{"compound": "rhombohedral Sb2Se3", "measured": "Sb2Se3 (Pnma): volume 26.92 Å³/atom (diffraction)", "method": "PBE+D3(BJ)", "mean atomic volume [Å³/atom]": 26.2}
{"compound": "wurtzite GaN", "space_group": "P6_3mc", "system": "uniaxial strain ε = -1.5% along [0001]", "measured": "unstrained GaN (P63mc): volume 11.52 Å³/atom (diffraction)", "method": "PET-MAD-S 1.6+D3(BJ) (machine-learned potential)", "mean atomic volume [Å³/atom]": 11.2}
{"compound": "La2Pd4Ga3Al3", "space_group": "P6/mmm", "system": "+2% biaxial strain in the (10-10) plane", "method": "PBE", "mean atomic volume [Å³/atom]": 19.4}
{"compound": "monoclinic Ag2CuSn", "space_group": "P2_1/m", "system": "(100) in-plane biaxial strain of +4.5%", "method": "PET-OMAD-S (machine-learned potential)", "mean atomic volume [Å³/atom]": 17.2}
{"compound": "ilmenite-type NiTiO3", "measured": "volume 10.08 Å³/atom (diffraction)", "method": "rigid-ion Morse (force field)", "mean atomic volume [Å³/atom]": 10.4}
{"compound": "tetragonal SrY2Si2", "space_group": "P4mm", "method": "PET-OMat-S (machine-learned potential)", "mean atomic volume [Å³/atom]": 36.7}
{"compound": "WP", "space_group": "P-6m2", "measured": "WP (Pnma): volume 14.39 Å³/atom (diffraction)", "method": "PW91", "mean atomic volume [Å³/atom]": 14.7}
{"compound": "BaCaIr2O6", "space_group": "P4/mmm", "system": "at 3 GPa", "method": "PBE", "mean atomic volume [Å³/atom]": 12.7}
{"compound": "trigonal Hg4S2SeTe", "space_group": "P3m1", "system": "P3m1-ordered, unlike-pair fraction 20%", "method": "PBE", "mean atomic volume [Å³/atom]": 30.6}
{"compound": "tetragonal RuCuAl2", "space_group": "P4/mmm", "method": "PET-OMat-S (machine-learned potential)", "mean atomic volume [Å³/atom]": 13.4}
{"compound": "rhombohedral CoAlO3", "space_group": "R-3", "system": "under 9 GPa", "method": "PET-MAD-S 1.6 (machine-learned potential)", "mean atomic volume [Å³/atom]": 8.2}
{"compound": "BaCaW2O8", "space_group": "I-4", "system": "-1.5% biaxial strain in the (001) plane", "method": "LDA", "mean atomic volume [Å³/atom]": 13.9}
{"compound": "MnP-type PdGe", "space_group": "Pnma", "measured": "volume 15.75 Å³/atom (diffraction)", "method": "MACE-MPA-0 (machine-learned potential)", "mean atomic volume [Å³/atom]": 16.5}
{"compound": "rhombohedral Sr2Hg4CdAl", "space_group": "R-3m", "method": "PBE", "mean atomic volume [Å³/atom]": 26.7}
{"compound": "GaScO3", "space_group": "R3c", "method": "PBE", "mean atomic volume [Å³/atom]": 11.0}
{"compound": "rhombohedral Li4In2PbSn", "space_group": "R-3m", "method": "SevenNet-l3i5 (machine-learned potential)", "mean atomic volume [Å³/atom]": 20.7}